formula  symmetry  system  experiment  method  remark  theoretical band gap [eV]
rhombohedral InKO₂  R3̄m, No. 166  -  -  GGA-PBEsol  -  2.2
Na4Li4HfTiO8  P-1  -  -  M08-SO  -  6.8
tetragonal ordered Sn₀.₅Ge₀.₅Te₂  P4̄2c, No. 112  -  -  r²SCAN0  -  0.4
BSe  R-3m  at 1 GPa  -  HSE06+D3  -  2.6
hexagonal nickel carbodiimide  P6₃/mmc, No. 194  -  -  PBEsol+SOC  not the ground state; doubtful  0.0
tetragonal Al₄NiLa₂Ge₂  I4/mmm, No. 139  -  -  BLYP  -  0.0
monoclinic AuSb₃O₆  P2/m, No. 10  at 5 GPa  -  r²SCANh  -  1.2
orthorhombic InTlF₂  Amm2, No. 38  -  -  DD-r²SCANH  -  2.9
trigonal Pb₂Be₂SSe₃  P3m1, No. 156  -  -  HSE  -  0.7
Ac2O3  P-3m1  -3% biaxial strain in the (0001) plane, other dimensions held  -  DFT-LDA  -  3.5
double perovskite AgCs₂AsCl₆  -  -  -  HSE  -  2.0
Ta6CrMo5  Immm  -1.5% biaxial strain in the (010) plane  -  HSE12  -  0.0
NaAu3HfTe4  P-43m  +2.4% biaxial strain in the (001) plane  -  r²SCAN  -  0.7
MgVF6  C2/m  +1% biaxial strain in the (100) plane  -  HSE  -  3.1
tetragonal In₂PdLaSi  I4mm, No. 107  -  -  HSE  -  0.0
tetragonal Mn₅WZr₄  P4/mmm, No. 123  -  -  optPBE-vdW  -  0.0
Al6Si5  R-3c  -  -  r²SCAN  -  0.8
pyrite-type GeN₂  Pa3̄, No. 205  -2% uniaxial strain along [111]  -  GGA-PBEsol  -  2.5
rhombohedral ordered ScAs₀.₅Sb₀.₅  R3̄m, No. 166  -  -  GGA-PBEsol  -  0.0
inverse perovskite InTi₃N  -  +2.4% biaxial strain in the (111) plane, other dimensions held  -  HSEsol  -  0.0
hexagonal PbHOBr  P6₃mc, No. 186  -  -  HSE12  -  4.3
triclinic C₄H₄Cl₂  P1̄, No. 2  at 4.5 GPa  -  HSE06+D3  -  3.1
rhombohedral TlAgNa₂F₆  R3, No. 146  at 2.5 GPa  -  HSE  -  2.9
tetragonal LaCsGe₂O₆  P4/mmm, No. 123  on the lattice of CsLaSn2O6  -  HSE  -  0.0
Pt2Al3  P-3m1  +1% uniaxial strain along [11-20]  -  HSE  -  0.0
tetragonal Hf₃Ge₂  P4/mbm, No. 127  +4.5% shear strain between [001] and [110]  unstrained Hf3Ge2 (P4/mbm): band gap 0 eV (metallic, no gap)  r²SCAN  -  0.0
AlZr₂C MAX phase  P6₃/mmc, No. 194  -  -  SG4  -  0.0
KAuCl4  P21/c  +2.4% uniaxial strain along [010], other dimensions held  -  GLLB-SC  -  2.7
monoclinic Y₃CaLi₂S₆  C2/m, No. 12  -  -  vdW-DF-cx  -  0.0
scheelite-type calcium tungsten oxide  -  -  -  DFT-LDA  -  4.0
RbReF6  R-3m  -  -  rMGGAC  -  0.0
AgSnGaF6  P3  +1.5% biaxial strain in the (0001) plane  -  DD-RSH-CAM  -  6.7